{"formula": "MgO", "sg": "P4₂/mnm, tetragonal", "case": "-2% strain applied along the [001] axis", "xc": "GW (G0W0@PBEsol)", "calculated band gap [eV]": 5.7, "measured": "unstrained MgO (phase not stated): band gap 7.8 eV (bulk value, approximate)"}
{"formula": "B1 VC", "xc": "DFT (PBEsol)", "bulk modulus [GPa]": 324}
{"formula": "Mn₅V₅Si₆", "sg": "P31m, trigonal", "xc": "DFT (r2SCAN)", "remark": "not the ground state; doubtful", "magnetic moment [μB/atom]": 0.8}
{"formula": "cubic ScN", "case": "(111) plane strained biaxially by +3%", "xc": "PET-MAD-S 1.6 (machine-learned potential)", "energy relative to the unstrained cell [meV/atom]": 28.15, "mean in-plane stress, positive in tension [GPa]": 12.68}
{"formula": "BAl₂NP₂", "sg": "P3m1, trigonal", "xc": "MS2", "remark": "doubtful: the gap is so narrow that the bands may be inverted", "electron effective mass [m_e]": 0.34}
{"formula": "ordered Sn₀.₅Ge₀.₅O", "sg": "Cmc2₁, orthorhombic", "xc": "rev-vdW-DF2", "volume [Å³/atom]": 16}
{"formula": "ordered Ga₀.₅Al₀.₅N", "sg": "Pmn2₁, orthorhombic", "xc": "DFT (r2SCAN)", "volume [Å³/atom]": 11}
{"formula": "CuSmBiO₄", "sg": "I4mm, tetragonal", "case": "[100] axis strained by +2.4%, remaining dimensions unchanged", "xc": "DFT (PBE)", "density of states within about 0.2 eV of the Fermi level [states/eV per atom]": 0.745, "spin polarisation near the Fermi level [%]": 86.46, "largest spin moment on one atom [μB]": 4.952, "energy relative to the unstrained cell [meV/atom]": 4.744, "uniaxial stress, positive in tension [GPa]": 4.790}
{"formula": "willemite-II Si3N4", "sg": "I-43d", "xc": "DFT (PBE)", "calculated smallest direct gap [eV]": 4.213, "measured": "Si3N4 (γ, spinel, Fd-3m): band gap 5.05 eV (direct)"}
{"formula": "CsSbP₂", "sg": "Fd-3m, cubic", "xc": "DFT (LDA)", "density of states within about 0.2 eV of the Fermi level [states/eV per atom]": 0.867}
{"formula": "Sn₂CuCdO₆", "sg": "R3, rhombohedral", "xc": "DFT (PBEsol)", "volume [Å³/atom]": 12}
{"formula": "ordered In₀.₅Ga₀.₅Se", "case": "2D slab, biaxial in-plane strain ε = +2%", "xc": "DFT (PBEsol)", "lowest optical phonon at the zone centre (negative if imaginary) [cm⁻¹]": 44.28}
{"formula": "CoHgF₄", "sg": "Pbcn, orthorhombic", "xc": "PBE+U", "formation energy [eV/atom]": -2.0}
{"formula": "GeGa₂Te₄", "sg": "R-3m, rhombohedral", "xc": "r²SCAN+rVV10", "remark": "doubtful: it includes the strain energy of another functional's geometry", "formation energy [eV/atom]": -0.2}
{"formula": "AlCu₂Hf", "sg": "P4mm, tetragonal", "xc": "PET-OMat-S (machine-learned potential)", "volume [Å³/atom]": 15}
{"formula": "Pt₂YSi₂", "sg": "P4/nmm, tetragonal", "xc": "DFT (PBE)", "remark": "doubtful: it includes the strain energy of another functional's geometry", "formation energy [eV/atom]": -1.1}
{"formula": "NbHf₂ZrN₄", "sg": "Cmmm, orthorhombic", "case": "-2.4% strain applied along the [010] axis", "xc": "MACE-MPA-0 (machine-learned potential)", "volume [Å³/atom]": 11}
{"formula": "GeSb₂Se₂Te₂", "case": "2D slab", "xc": "rVV10", "remark": "doubtful", "ionization potential [eV]": 6.0}
{"formula": "FeSi-type OsSi", "sg": "P2₁3, cubic", "case": "under biaxial strain of +2% in the (111) plane, other dimensions fixed", "xc": "DFT (PBEsol)", "mean distance to the nearest neighbour [Å]": 2.391, "shortest distance from Os to its first shell of neighbours [Å]": 2.372, "longest distance from Os to its first shell of neighbours [Å]": 2.444}
{"formula": "NaLiFe2F6", "sg": "Amm2", "case": "-0.5% uniaxial strain along [100]", "xc": "SevenNet-l3i5 (machine-learned potential)", "remark": "doubtful: it relaxed to a cell whose proportions differ from the given one's by over 8%", "energy relative to the unstrained cell [meV/atom]": 0.067, "uniaxial stress, positive in tension [GPa]": -0.365}
{"formula": "ordered Ba₀.₅Sr₀.₅HfO₃", "sg": "P4/mmm, tetragonal", "case": "at 12 gigapascals", "xc": "LAK", "calculated smallest direct gap [eV]": 4.859}
{"formula": "t-ZrO₂", "case": "+2% strain applied along the [001] axis", "xc": "PW91", "remark": "without LO-TO splitting", "highest zone-center phonon [cm-1]": 623, "measured": "unstrained ZrO2 (tetragonal, P42/nmc): highest zone-centre phonon 648 cm⁻¹ (powder, Raman spectroscopy)"}
{"formula": "ordered MgSn₀.₅Ge₀.₅O₃", "sg": "R3, rhombohedral", "xc": "MACE-MPA-0 (machine-learned potential)", "shear modulus (Hill average) [GPa]": 80.55, "Young's modulus (Hill average) [GPa]": 205.0, "elastic constant C11 [GPa]": 297.1, "elastic constant C12 [GPa]": 119.9, "elastic constant C13 [GPa]": 75.04, "elastic constant C33 [GPa]": 235.1}
{"formula": "K3GaS3", "sg": "P21/c", "xc": "hybrid DFT (HSE06)", "calculated band gap [eV]": 3.7}
{"formula": "NbTa₂C₃", "sg": "P-3m1, trigonal", "xc": "PBE+rVV10L", "remark": "doubtful: it includes the strain energy of another functional's geometry", "formation energy [eV/atom]": -0.7}
{"formula": "ordered GaP₀.₄As₀.₆", "sg": "R3m, rhombohedral", "xc": "DFT (PBEsol)", "calculated smallest direct gap [eV]": 0.838, "measured": "GaP0.4As0.6 (alloy, F-43m): band gap 1.91 eV (300 K)"}
{"formula": "LuRbAsI", "sg": "R3m, rhombohedral", "case": "at 2 gigapascals", "xc": "DFT (PBEsol)", "calculated band gap [eV]": 1.8}
{"formula": "Nb₂TaHfN₄", "sg": "P4/mmm, tetragonal", "xc": "DFT (PBE)", "calculated band gap [eV]": 0.0}
{"formula": "SnGeSeTe", "case": "sheet, +1.6% uniaxial strain along a shortest lattice vector", "xc": "DFT (LDA)", "energy relative to the unstrained cell [meV/atom]": 1.070, "uniaxial stress, positive in tension [N/m]": 0.956}
{"formula": "CaB₆", "sg": "Pm-3m, cubic", "xc": "DFT (PBEsol)", "longitudinal speed of sound in a polycrystal [km/s]": 10.36, "transverse speed of sound in a polycrystal [km/s]": 5.834, "elastic Debye temperature [K]": 895.2, "measured": "Debye temperature 700 K (diffraction, x-ray)"}
{"formula": "ordered In₀.₂₅Ga₀.₂₅Al₀.₅Sb", "sg": "P1, triclinic", "case": "P1 site ordering, fraction of unlike pairs = 54%", "xc": "PET-OMAD-S+D3(BJ) (machine-learned potential)", "volume [Å³/atom]": 29}
{"formula": "ordered AlP₀.₅Sb₀.₅", "sg": "P-4m2, tetragonal", "xc": "PBE+D3(BJ)", "volume [Å³/atom]": 24}